Task: estimate the PBE+D3(BJ) result for the (11-20) surface plane of AlGaNP (R3m) (5.3 Å thick layer) (remark: doubtful: it includes the strain energy of another functional's geometry).
Answer: surface energy per unit area 1.06 J/m^2

Task: estimate the HSE06@PBE result for the (110) surface plane of table salt (7.9 Å thick layer).
Answer: computed Eg^dir 5.645 eV
Experimentally, bulk NaCl (Fm-3m) has a band gap of 8.97 eV.

Task: estimate the GGA-PBEsol result for the (110) surface of CdO (F-43m) (10.8 Å film).
Answer: E_vac − E_CBM 5.36 eV

Task: estimate the revPBE+D3(BJ) result for In on the Ga site in GaCu2AlO4 (P-3m1) (sublattice concentration 1/4).
Answer: computed largest Eg near the Fermi energy 1.268 eV and computed highest occupied to lowest unoccupied eigenvalue gap 1.268 eV
In experiments on undoped CuAl0.5Ga0.5O2 (alloy, R-3m), the band gap is 2.84 eV (optical absorption).

Q: What does PET-OMAD-S (machine-learned potential) give for Pb substituting for Sb in rhombohedral Sb (R-3m) (1 in 32)?
A: The ΔE_sub is 0.12 eV.

Task: estimate the GGA-PBE result for IrNi3Ge2Si2 (I4mm).
Answer: volumetric mass density 8.993 g/cm³, average distance from each atom to its closest neighbor 2.429 angstrom, a-axis length 4.632 angstrom, cell length c 9.808 angstrom, average distance between Ni and its 10 nearest neighbours 2.602 angstrom and average distance between Ir and its 10 nearest neighbours 2.617 angstrom

Task: estimate the HSE06@PBE result for the (110) surface plane of lithium gallium sulfide (I-42d) (6.0 Å thick layer).
Answer: computed Eg^dir 3.796 eV
When LiGaS2 (Pna21) is measured, the optical gap is 4.02 eV (at 80 K, from a Tauc plot of absorption, on a single crystal).

Task: estimate the PBE+rVV10L result for GaAlIn2S2Se2 (Pm) (remark: doubtful: it includes the strain energy of another functional's geometry).
Answer: formation energy -0.59 eV per atom

Q: What does GGA-PBE give for the (001) surface of PdNiGe (P4/nmm) (18.6 Å film)?
A: The electronic density of states near the Fermi level (within about 0.2 eV) is 0.174 states/eV per atom.

Task: estimate the GGA-PBE result for the (110) surface of Fe2CoNi (P4/mmm) (4.1 Å film).
Answer: surface energy per unit area 1.89 J/m^2

Q: What does PET-OMat-S+D3(BJ) (machine-learned potential) give for I on the Te site in Ga4TeSe2S (P3m1) (sublattice concentration 1/4)?
A: The ΔE_sub is -0.15 eV.

Task: estimate the HSE result for the (100) surface plane of low cristobalite (silicon dioxide) (7.6 Å thick layer).
Answer: computed Eg^dir 7.377 eV
In the lab, bulk SiO2 (P42/mnm) shows an optical gap of 8.75 eV (single crystal, 290 K, optical absorption threshold).